As2 Nb1 (C2/m), (100) plane strained biaxially by +3%, remaining dimensions unchanged | DFT (PBEsol) | theoretical VBM–CBM gap 0.0 eV [lab value: unstrained As2 Nb1 (C2/m): band gap = 0 eV (a metal, no gap)]
Ir1 S1 Sb1 (P2$_{1}$3), keeping the CoSbS lattice | r2SCAN meta-GGA | theoretical VBM–CBM gap 1.4 eV
TaVB4 (Immm) | HSE06 hybrid DFT | theoretical VBM–CBM gap 0.0 eV
Al2 In1 P3 (I$\bar{4}$m2), pressure: 4 GPa | DD-RSH-CAM | theoretical VBM–CBM gap 2.2 eV
Al1 Br2 (C2/m) | PBEsol+D4 (remark: doubtful: it relaxed to a cell whose proportions differ from the given one's by over 8%) | theoretical VBM–CBM gap 2.6 eV
B3 Ga4 P7 (R3m), keeping the Ga$_{4}$B$_{3}$As$_{7}$ lattice | DFT-LDA | theoretical VBM–CBM gap 0.7 eV
Cd1 Te1, -1.6% strain applied along the [110] axis | DD-RSH-CAM+SOC | theoretical VBM–CBM gap 1.5 eV [lab value: unstrained Cd1 Te1 (F-43m): band gap = 1.45 eV (298 K)]
FeSbO4 (Cmmm) | HISS | theoretical VBM–CBM gap 3.5 eV
Mg1 Sr4 Zn1 (P4/mmm) | HSE06 hybrid DFT | theoretical VBM–CBM gap 0.0 eV
Ca2 La1 Nb1 O6 (R3), pressure: 8 GPa | HSE06 hybrid DFT | theoretical VBM–CBM gap 5.3 eV
Ca2 Cl3 I1 (Cm) | r2SCAN+D3(BJ) | theoretical VBM–CBM gap 4.6 eV
ZrTiSe4 (P2/m) | r2SCAN+D3(BJ) (remark: doubtful: the gap is so narrow that the bands may be crossed or inverted) | theoretical VBM–CBM gap 0.0 eV
Cu1 Ga1 S1 Te1 (I2$_{1}$2$_{1}$2$_{1}$) | HSE06 hybrid DFT | theoretical VBM–CBM gap 1.3 eV
ZrPbO4 (I41md) | r2SCAN+rVV10 | theoretical VBM–CBM gap 1.4 eV
As1 La2 O2 (I4/mmm) | HSE06 hybrid DFT | theoretical VBM–CBM gap 0.0 eV
Li1 Se1 (P$\bar{1}$) | HSE06 hybrid DFT | theoretical VBM–CBM gap 1.7 eV
CdTiTeO6 (P312) | DD-RSH-CAM | theoretical VBM–CBM gap 5.3 eV
Fe1 Nb5 (Cmmm) | r2SCAN meta-GGA | theoretical VBM–CBM gap 0.0 eV
Ba2LaRuO6 (R-3), -1% uniaxial strain along [0001] | DFT (PBEsol) (remark: not the ground state; doubtful: the gap is so narrow that the bands may be crossed or inverted) | theoretical VBM–CBM gap 0.1 eV
Ga2 Ge1 Te1 (I$\bar{4}$2d), pressure: 4 GPa | HSE06 hybrid DFT | theoretical VBM–CBM gap 1.4 eV
C3 Ga1 Ge3 N1 (Pm) | B3PW91 | theoretical VBM–CBM gap 3.3 eV
BSi2As (I-42d) | HSE06 hybrid DFT | theoretical VBM–CBM gap 0.6 eV
Zr3Mo3N4 (R32) | WC | theoretical VBM–CBM gap 0.0 eV
La2 Si1 (Cmcm) | r2SCAN meta-GGA | theoretical VBM–CBM gap 0.0 eV
kesterite Cu$_{2}$ZnSnSe$_{4}$ (I$\bar{4}$), pressure: 4.5 GPa | r2SCAN meta-GGA | theoretical VBM–CBM gap 0.2 eV [lab value: Cu2ZnSnSe4 (I-4) at ambient pressure: band gap = 1.0 eV (direct)]
Al1 N2 S1 Ti4 (P$\bar{6}$m2), keeping the Ti$_{4}$AlC$_{2}$S lattice | DFT-LDA | theoretical VBM–CBM gap 0.0 eV
Ag1 In1 Te2 (P$\bar{4}$m2) | MS2 (remark: doubtful: the gap is so narrow that the bands may be crossed or inverted) | theoretical VBM–CBM gap 0.1 eV [lab value: Ag1 In1 Te2 (I-42d): band gap = 1.0 eV (bulk)]
Be4 Cd1 S2 Se3 (Imm2), +3% strain applied along the [010] axis | HSE06 hybrid DFT | theoretical VBM–CBM gap 3.0 eV
SrSnHgO2I2 (Cm) | PBEsol+D3(BJ) | theoretical VBM–CBM gap 1.9 eV
Ba2Sc2Ag2S4TeSe (Amm2) | HSE06 hybrid DFT | theoretical VBM–CBM gap 1.5 eV
Br5 Cs1 In1 Rb1 (Pmmm) | DD-r2SCANH+SOC | theoretical VBM–CBM gap 4.7 eV
Mo4 Nb1 W1 (Cmm2) | HSE06 hybrid DFT | theoretical VBM–CBM gap 0.0 eV